Computed values

r2SCAN gives Cd4SnSiO8 (space group P2/m) a CBM effective mass of 0.20 mₑ. LDA predicts that CdPt2Fe (space group P4/mmm, tetragonal) has a magnetization M of 0.85 μB/atom. LDA gives chalcopyrite GaAgS2 (space group I-42d, tetragonal) a calculated band-gap energy of 0.82 eV. Experimentally, GaAgS2 (I-42d) has a band gap of 2.73 eV (direct). MACE-MPA-0 (machine-learned potential) gives CrLiO2 (space group C2/m, monoclinic) ((001) biaxial strain, ε = +0.75%) (remark: doubtful) a cell volume per atom of 9.3 Å³/atom. Experimentally, unstrained CrLiO2 (R-3m) has a volume of 8.76 Å³/atom (diffraction).